First-principles data

DFT-r2SCAN predicts that CrGeTe3 (R-3) has an average volume per atom of 29.9 A^3/atom. When it is measured, the volume is 27.36 Å³/atom (270 K, diffraction). r²SCAN+rVV10 gives CuGa2AsSe2 (I-4m2) an average volume per atom of 21.9 A^3/atom. r²SCAN+U gives Ba15Cu8ScO24 (P1) an average volume per atom of 17.0 A^3/atom. DFT-r2SCAN predicts that Lu3ScS6 (R3) has an average volume per atom of 23.0 A^3/atom. r²SCAN+rVV10 predicts that Y8Ge3Te4Se (R-3m) has an average volume per atom of 27.1 A^3/atom. DFT-PBEsol gives PdSc7Hf16N16 (Fmmm) an average volume per atom of 13.7 A^3/atom. DFT-r2SCAN predicts that SrSnGeO5 (C2/c) has an average volume per atom of 13.5 A^3/atom. DFT-r2SCAN gives AgIrTe4 (P21/c) an average volume per atom of 25.6 A^3/atom. r²SCAN+rVV10 gives InGaSeS (R3m) an average volume per atom of 25.4 A^3/atom. DFT-r2SCAN gives Ni2Ru (C2/m) an average volume per atom of 11.6 A^3/atom. DFT-r2SCAN gives NdIr2B2 (Fddd) an average volume per atom of 15.0 A^3/atom. DFT-r2SCAN gives CaCu2Zn9 (I4_1/amd) an average volume per atom of 15.0 A^3/atom. DFT-r2SCAN gives Zr2Ni3Ga5 (Cmc2_1) an average volume per atom of 14.9 A^3/atom. DFT-r2SCAN predicts that TcAl15C8 (P3m1) has an average volume per atom of 13.1 A^3/atom. r²SCANh predicts that Ag16Cu8OsO4(PO4)7 (P1) has an average volume per atom of 12.9 A^3/atom. r²SCAN+rVV10 gives Zr10Ga3Sb3 (P-62m) an average volume per atom of 21.2 A^3/atom. r²SCAN+rVV10 gives Y3Cu11 (Immm) an average volume per atom of 15.2 A^3/atom. DFT-r2SCAN predicts that Sr6CdZr(BO3)6 (R-3) has an average volume per atom of 12.6 A^3/atom. DFT-r2SCAN predicts that Zr3V(P2O7)4 (P1) has an average volume per atom of 14.3 A^3/atom. r²SCAN+U gives Mn3TeO8 (P1) an average volume per atom of 10.3 A^3/atom. DFT-r2SCAN gives Sc2AsSe (I41/amd) an average volume per atom of 20.4 A^3/atom. HSEsol predicts that SnTe (F-43m) has an average volume per atom of 44.6 A^3/atom. In experiments on SnTe (Fm-3m), the volume is 31.11 Å³/atom (diffraction). DFT-r2SCAN gives BiNbO4 (Pbcn) an average volume per atom of 14.2 A^3/atom. In the lab, BiNbO4 (P-1) shows a volume of 13.55 Å³/atom (diffraction). DFT-r2SCAN gives LaCu2O4 (C2/c) an average volume per atom of 12.0 A^3/atom. DFT-r2SCAN predicts that inverse perovskite Nd3SnN has an average volume per atom of 25.0 A^3/atom. DFT-r2SCAN predicts that Ge32TeSe31 (Pm-3m) has an average volume per atom of 22.3 A^3/atom. DFT-r2SCAN gives Lu2HgO4 (C2/m) an average volume per atom of 14.0 A^3/atom. DFT-HSE06 predicts that AgMgGaSe3 (Cm) has an average volume per atom of 25.6 A^3/atom. DFT-PBEsol predicts that La23RhAl72 (P-6m2) has an average volume per atom of 21.3 A^3/atom. DFT-r2SCAN predicts that CsCl-type YAl has an average volume per atom of 23.3 A^3/atom. DFT-r2SCAN gives TiMoGaC (P-3m1) an average volume per atom of 13.4 A^3/atom. r²SCANh predicts that chalcopyrite ZnSnAs2 (I-42d) has an average volume per atom of 25.2 A^3/atom. Experiment gives ZnSnAs2 (I-42d) a volume of 25.04 Å³/atom (diffraction).